Within PBEsol, Mg7BeSe8 (P3m1) is found to have a computed E_gap of 2.56 eV. Within WC, ordered Zr2Ge0.5Si0.5 (I422) is found to have a computed E_gap of 0.00 eV. HgHfSe2 (R-3m) was studied in vdW-DF3-opt1, where its computed E_gap equals 0.26 eV. Within r²SCAN+D3(BJ), ordered Mg0.5Cd0.5Te0.5S0.5 (Pm) (shear strain of +1.8% between the [001] and [010] directions) is found to have a computed E_gap of 1.47 eV. CdHgS2 (P-4m2) (at 8 GPa) was studied in WC, where its computed E_gap equals 0.25 eV. Mo2BaO4 (Imma) was studied in r²SCAN0 (remark: doubtful: it relaxed to a cell whose proportions differ from the given one's by over 8%), where its computed E_gap equals 3.88 eV. ordered Ga0.5Al0.5N (R-3m) was studied in LDA, where its computed E_gap equals 2.23 eV. Within HSE06, monoclinic Cu2SiS3 (ε_biax = +3% in the (001) plane) is found to have a computed E_gap of 2.39 eV. In the lab, unstrained Cu2SiS3 (Cc) shows a band gap of 2.56 eV (powder). Within HSE06, ordered Sc0.5In0.5N (I41/amd) (ε_biax = +1.5% in the (001) plane) is found to have a computed E_gap of 2.60 eV. Within evGW@r²SCAN, AlSbO4 (Cmcm) is found to have a computed E_gap of 4.45 eV. Within HSE06+D3(BJ), TiF (R-3m) is found to have a computed E_gap of 0.00 eV. Within AM05, RbO2F2 (C2/m) (remark: doubtful: it relaxed to a cell whose proportions differ from the given one's by over 8%) is found to have a computed E_gap of 0.00 eV. ZnBeTe2 (Pmn21) was studied in PBE0, where its computed E_gap equals 3.35 eV. Within HSE06, MgCaTe2 (R-3m) is found to have a computed E_gap of 2.34 eV. RbScHgBr6 (P312) was studied in N12-SX, where its computed E_gap equals 3.07 eV. Hf2PbGeO8 (Cmmm) was studied in DD-PBE0, where its computed E_gap equals 2.82 eV.